DFT results

crystal, space group, system, functional, cell volume per atom [A^3/atom], lab value
KLaZr2O6, Amm2, -, SevenNet-l3i5+D3(BJ) (machine-learned potential), 14.5, -
CrRbO2, R-3m, at 10 GPa, DFT (PBEsol), 13.2, -
CrCuSeTe, P3m1, -0.8% uniaxial strain along [0001], DFT (PBEsol), 18.7, -
Mo2Ti2CN3, P3m1, -, MACE-MPA-0 (machine-learned potential), 10.1, -
Mg2TiSiO6, R3, pressure: 3 GPa, MACE-MPA-0 (machine-learned potential), 9.6, -
Pt10GaAlP2, Pmmm, +3% uniaxial strain along [100], DFT (PBEsol), 14.9, -
CuZn, R-3m, -, SevenNet-l3i5 (machine-learned potential), 13.2, CuZn (Pm-3m): volume = 12.77 Å³/atom (diffraction)
SnSi2, I4/mmm, -, r2SCAN meta-GGA, 19.7, -
SrPt2As2, P4/nmm, +1.5% biaxial strain in the (001) plane, MACE-MPA-0 (machine-learned potential), 20.8, -
InGa5N6, P3m1, -, PET-OMat-S (machine-learned potential), 12.4, -
HfTiN2, C2, +1.2% (001) biaxial strain, DFT (PBEsol), 10.6, -
MnFeNi2, Pmmm, -, MEAM (force field), 11.6, -